When Mn_{V} in V2CsS2O [P4/mmm, No. 123] (1 out of 8) is calculated with r²SCAN+rVV10, the density of states within about 0.4 eV of the Fermi level is 0.256 states/eV per atom, the spin polarisation near the Fermi level is -18.85 %, the net spin moment of the cell is 1.974 μB and the largest spin moment on one atom is 4.033 μB.
When the (10-11) surface of Ni2CuAl4 [R-3m] (10.4 Å film) is calculated with HSE06 (remark: doubtful: it includes the strain energy of another functional's geometry), the surface energy is 1.91 J/m².
We ran PBEsol on KNa3H4S4 [P1] and found that its mean electron effective mass is 0.44 electron masses.
We ran LAK on Ag6SbAsO8 [P23, No. 195] and found that its volume is 15.8 Å³ per atom.
When Pt8LaCa3 [P3m1, No. 156] is calculated with r²SCAN+SOC, the density of states within about 0.4 eV of the Fermi level is 0.555 states/eV per atom.
We ran r²SCAN on the GaCuPdLa (11-20) surface [R3m, No. 160] (film thickness 4.3 Å) and found that its surface energy is 1.15 J/m².
We ran PBEsol on Hf_{Zr} (13-fold site) in Ni2Zr3Si4 [C2/m, No. 12] (1 out of 9) and found that its density of states within about 0.4 eV of the Fermi level is 0.396 states/eV per atom.
When W2ZrHfC4 [C2/m, No. 12] is calculated with HSE06 (remark: doubtful: it includes the strain energy of another functional's geometry), the formation energy is -0.49 eV per atom.
We ran rev-vdW-DF2 on the Zr2ScMg (110) surface [P4mm, No. 99] (film thickness 4.5 Å) and found that its work function is 3.68 eV.
We ran r²SCAN+SOC on P_{S} (next to 3 Al and 1 Zn) in Al5ZnS8 [F-43m, No. 216] (1 out of 32) (remark: doubtful) and found that its substitution energy is 0.44 eV.
When the Sn6Ru4Y (001) surface [I-42m, No. 121] (film thickness 9.8 Å) is calculated with r²SCAN+SOC (remark: doubtful: it includes the strain energy of another functional's geometry), the surface energy is 1.54 J/m².
We ran MS1 on neutral Sb_{Bi} in BiIrSb [P-1, No. 2] (36-site supercell, all Δμ = 0 relative to the elemental phases) (remark: doubtful: it includes the strain energy of another functional's geometry) and found that its formation energy is -0.48 eV.
We ran PBEsol on Zr_{Ti} in TiSrF5 [C2/c, No. 15] (1 out of 4) and found that its calculated widest gap near the Fermi level is 5.045 eV and its calculated gap between filled and empty levels is 0.000 eV.
We ran PBEsol+DMFT on the CoIr (001) surface [I41/amd, No. 141] (film thickness 5.6 Å) and found that its calculated band gap is 0.00 eV.
We ran vdW-DF3-opt2 on molybdenum-site vanadium (site 6 of 7) in Mo13Ti3 [Amm2, No. 38] (1 out of 26) (remark: doubtful: it includes the strain energy of another functional's geometry) and found that its substitution energy is -0.01 eV.
When Ag3NiHf2 [P4mm, No. 99] is calculated with PET-OMat-S (machine-learned potential) (remark: without LO-TO splitting), the highest zone-center phonon frequency is 179 cm⁻¹.
We ran r²SCAN on neutral V_{Mn} in Zn2MnO3 [Cc, No. 9] (cell size N_atoms = 36) and found that its net spin moment of the cell is 3 μB and its largest spin moment on one atom is 4.105 μB.
When Br_{O} in beta-BeO (1 out of 32) is calculated with HSE06, the calculated widest gap near the Fermi level is 8.077 eV and the calculated gap between filled and empty levels is 0.000 eV. In experiments on undoped BeO (P63mc), the band gap is 10.59 eV (ground-state structure, not zinc-blende; at Γ).
We ran r²SCAN+D3(BJ) on neutral K_{i} in CaKAs [P4/nmm, No. 129] (24-site supercell, all Δμ = 0 relative to the elemental phases) (remark: doubtful: it includes the strain energy of another functional's geometry) and found that its formation energy is 1.20 eV.
When the (100) surface of MoGeSi [P4/nmm] (5.1 Å film) is calculated with HISS, the density of states within about 0.2 eV of the Fermi level is 0.330 states/eV per atom.
We ran HSE06 on pyrite-type GeN2 [Pa-3] and found that its lattice constant a is 4.657 Å. As measured, it has a = 4.67 Å.
We ran PET-OMat-S (machine-learned potential) on AlZnHf4N2 [P-6m2, No. 187] and found that its bulk modulus is 140 GPa.
We ran PBEsol on a neutral potassium-on-rubidium antisite defect in RbKMgH4 [I4mm] (63 atoms/cell) and found that its mean outward shift of the defect site's first shell of neighbours is -0.030 Å and its largest shift of a host atom is 0.051 Å.
We ran r²SCAN on Al_{Zn} (site 1 of 2) in Zn2Cd4STe5 [P1, No. 1] (1 out of 6) and found that its lattice constant a is 4.471 Å, its lattice constant b is 8.906 Å, its lattice constant c is 9.999 Å, its mean distance from the doped site to its 4 nearest neighbours is 2.677 Å and its change in volume per atom is 1.181 %.
When Zr_{Nb} in MoW4Nb2Ta [Pmmm, No. 47] (1 out of 8) is calculated with HSE06, the substitution energy is 0.94 eV.
When Cu_{Ni} (site 2 of 3) in Ni6Sb [P4/mmm, No. 123] (1 out of 24) is calculated with MS1, the density of states within about 0.4 eV of the Fermi level is 0.832 states/eV per atom, the spin polarisation near the Fermi level is -47.88 %, the net spin moment of the cell is 11.13 μB and the largest spin moment on one atom is 0.926 μB.
We ran BEEF-vdW on V2MoCr [P4/mmm] and found that its density of states within about 0.2 eV of the Fermi level is 0.818 states/eV per atom and its mean Fermi velocity is 4.908 10⁵ m/s.
When Zn2MgP2 [P-3m1, No. 164] is calculated with MACE-MPA-0 (machine-learned potential), the volume is 17.9 Å³ per atom.
We ran r²SCAN+D3(BJ) on GeS2O8 [C2/m, No. 12] (remark: doubtful) and found that its lattice constant b is 6.845 Å.
We ran r²SCAN on Rh substituting for Ni (next to 7 Al, 1 Cu and 6 Ni) in Ni6CuAl5 [C2/m] (1 in 12) and found that its density of states within about 0.4 eV of the Fermi level is 0.508 states/eV per atom.
We ran BLYP on NiNbAs [Pnma, No. 62] and found that its calculated band gap is 0.00 eV.
We ran PET-OMat-S+D3(BJ) (machine-learned potential) on SnMn2Sr2O8 [C2/m, No. 12] and found that its bulk modulus is 115 GPa.